Simulation summary

indium gallium antimonide InGa5Sb6 (R3), (0001) in-plane biaxial strain of +2% / PET-OMAD-S (machine-learned potential) / V/N 30 Å3/atom
Ba3HfO9TiZr (P3m1), (0001) in-plane biaxial strain of +2% / HSE06 / V/N 14 Å3/atom
YCu2Zn3 (P6/mmm) / SevenNet-l3i5 (machine-learned potential) / V/N 16 Å3/atom
ordered FrMnBr0.5Cl2.5 (Amm2) / RS-DDH (remark: not the ground state) / maximum site-projected spin moment 4.578 μ_B
gallium aluminum nitride Ga2AlN3 (P31m) / HISS / calculated energy gap 4.8 eV; vs measured: Ga2AlN3 (alloy, P63mc): band gap = 4.09 eV (film, photoluminescence peak)
GaAl3AsBi3 (P3m1) / LDA (remark: without LO-TO splitting) / maximum zone-center phonon frequency (no LO-TO splitting) 345 cm⁻¹
barium calcium beryllium antimonide BaCaBeSb2 (Cmc2_1) / HSE06 / V/N 30 Å3/atom
Ca2MnO3 (Immm) / HSE06 / formation energy -2.5 eV per atom
niobium tungsten titanium oxide NbWTiO9 (P3m1) / r2SCAN (remark: doubtful) / V/N 14 Å3/atom
ordered Zn0.5Cd0.25Hg0.25Se (I-42m) / r2SCAN (remark: doubtful) / static relative permittivity 13
cubic perovskite rubidium magnesium chloride, (110) in-plane biaxial strain of -1% / PBEsol / V/N 24 Å3/atom; vs measured: unstrained RbMgCl3 (P63/mmc): volume = 25.54 Å³/atom (diffraction)
ordered In0.5Ga0.5P0.5Sb0.5 (Cc) / PBEsol / calculated energy gap 0.3 eV
ordered In0.5Sc0.5N (I-42d), using the InGaN2 cell parameters / GW (G0W0@r²SCAN) / calculated direct gap Eg,dir 3.698 eV
BCaLiN2 (I-4m2) / LDA / calculated direct gap Eg,dir 2.641 eV
zinc-blende BP (F-43m), +1.5% shear strain between [110] and [001] / PBEsol / lowest zone-center optical phonon frequency (negative if imaginary) 802.1 cm⁻¹
barium magnesium sulfide BaMg2S3 (Immm) / PBEsol / formation energy -1.7 eV per atom
ordered HfS0.5SeTe0.5 (P3m1) / rev-vdW-DF2 (remark: without LO-TO splitting) / maximum zone-center phonon frequency (no LO-TO splitting) 292 cm⁻¹
ordered Ta0.5Nb0.5Co2Al3 (I4/mmm) / PET-OMat-S (machine-learned potential) / V/N 13 Å3/atom
NiSn2 intermetallic (Fm-3m) / PET-OMat-S (machine-learned potential) / GH 21.45 GPa / Hill-averaged Young's modulus 58.34 GPa / elastic stiffness constant C11 117.7 GPa / elastic stiffness constant C12 45.36 GPa / elastic stiffness constant C44 14.91 GPa / Poisson's ratio (Hill) 0.360
ScRhPtZn intermetallic (F-43m) / LDA / density of states N(E) averaged over approximately EF ± 0.2 eV 0.432 states/eV per atom / mean Fermi velocity ⟨vF⟩ 3.807 10⁵ m/s
titanium tantalum silicide Ti2TaSi2 (P4/mbm) / revTPSS / V/N 15 Å3/atom
lithium oxide (P4_2/mnm), (110) in-plane biaxial strain of -3.6% / LDA / average high-frequency dielectric constant 3.033 / long-wavelength index of refraction (isotropic average) 1.741; vs measured: unstrained Li2O (Fm-3m): electronic permittivity = 2.68 (infrared reflectivity), refractive index = 1.64 (at 590 nm)
SrHgSn intermetallic (P6_3mc), uniaxial strain ε = -1% along [0001] / r2SCAN / lattice parameter a 4.940 Å / c-axis length 8.274 Å / density 7.728 g/cm3 / average nearest-neighbor distance ⟨dNN⟩ 3.056 Å / min. Sr–1NN distance 3.308 Å / distance from strontium to the furthest atom in its first coordination sphere 4.137 Å
Al3AsSb2 (P63mc) / HISS / effective mass of electrons 0.16 m₀